Simulation summary

We ran vdW-DF3-opt1 on Zr2PbGeS6Se2 [Cm] and found that its volume is 23 Å3/atom. When ZrS2 [C2/m] is calculated with SCAN+rVV10, the volume is 23 Å3/atom. We ran PET-MAD-S 1.6 (machine-learned potential) on FrKAg2Te2 [P-3m1] and found that its volume is 36 Å3/atom. When Sc2GaN3 [I4/mmm] ((001) in-plane biaxial strain of +2%) is calculated with DFT-HSE06, the volume is 11 Å3/atom. When Ag2TeI4 [I4/m] (-0.8% biaxial strain in the (100) plane) is calculated with MACE-MPA-0 (machine-learned potential), the volume is 40 Å3/atom. Measurements on unstrained ZnSe (F-43m) find a volume of 22.76 Å³/atom (diffraction). We ran DFT (LDA) on rock-salt ZnSe ((001) in-plane biaxial strain of +2%) and found that its volume is 18 Å3/atom. When Cs2TeCl6 (Fm-3m) is measured, the volume is 31.65 Å³/atom (diffraction). We ran PET-MAD-S 1.6 (machine-learned potential) on vacancy-ordered double perovskite Cs2TeCl6 [Fm-3m] and found that its volume is 33 Å3/atom. We ran DFT-PBEsol on W4V2CN [P-3m1] and found that its volume is 13 Å3/atom.